Calculated properties

Compound  System  Theory  Theoretical smallest direct gap [eV]  expt.
bromellite (BeO)  uniaxial strain ∥ [0001]: -3%  GW (G0W0 from PBE)  10.39  unstrained BeO (wurtzite, P63mc): band gap 10.6 eV